First-principles data

tetragonal magnesium lanthanum tantalum nitride (Mg2LaTaN4) in I-4m2; PBE (remark: doubtful: it includes the strain energy of another functional's geometry); formation energy per atom: -1.15 eV/atom
orthorhombic lead hafnium titanium oxide (Pb2HfTiO6) in Pmm2, biaxial ε∥ = -1.6%, (001) plane; PBE; E(ε) − E(0): 3.061 meV/atom; average of the two in-plane principal stresses (tension taken as positive): -1.919 GPa
NiAs-type PtSn, uniaxially strained by +1% along [11-20]; PBE; density of states at the Fermi level: 0.385 states/eV per atom; ⟨vF⟩: 9.420 10⁵ m/s; E(ε) − E(0): 0.338 meV/atom; uniaxial stress (+ tensile, − compressive): 0.531 GPa
SnSi3C4 in Amm2, -0.8% uniaxial strain along [100]; PBEsol; wavenumber of the lowest-lying optical phonon at the Brillouin zone centre (negative if imaginary): 151.2 1/cm
orthorhombic hafnium niobium titanium oxide (HfNbTi2O8) in Cmm2; PBE+U; total magnetic moment per atom: 0.09 μB/atom
NbAs in Fm-3m; PBEsol; incompressibility: 160 GPa [measured: NbAs (tetragonal, I41md): bulk modulus 179.6 GPa (powder, 300 K, high-pressure XRD)]
orthorhombic ordered Sn0.5Ge0.5Se in Pmn2_1; rev-vdW-DF2; average volume per atom: 25.4 Å3/atom
Sc4Al3N7 in Immm, -2.4% biaxial strain in the (001) plane; PBEsol; lattice parameter a: 2.950 Å; b lattice parameter: 4.262 Å; lattice parameter c: 21.47 Å; mass per unit volume: 4.415 g/cm³; mean nearest-neighbour distance: 2.079 Å; d_min(Al–first shell): 2.008 Å
orthorhombic Ru-Cu-Ni compound Ru2CuNi in Pmmm; PBEsol; lattice parameter a: 2.564 Å; b lattice parameter: 3.733 Å; lattice parameter c: 5.113 Å; mass per unit volume: 11.01 g/cm³; mean nearest-neighbour distance: 2.535 Å; d_min(Cu–first shell): 2.557 Å
trigonal Ge2Ga2Te5 in P-3m1; rev-vdW-DF2; lattice parameter a: 4.121 Å; lattice parameter c: 16.62 Å; mass per unit volume: 6.269 g/cm³; mean nearest-neighbour distance: 2.841 Å; d_min(Ge–first shell): 2.901 Å; longest center-to-vertex distance in the Ge coordination polyhedron: 2.976 Å
rhombohedral indium gallium zinc oxide (InGaZnO4) in R3m, biaxial ε∥ = -1.2%, (0001) plane; PBEsol; out-of-plane strain ε⊥ for the (0001) orientation: 1.155 %
triclinic chromium niobium oxide (Cr3NbO7) in P-1; r2SCAN; largest atomic spin magnetic moment: 3.010 Bohr magnetons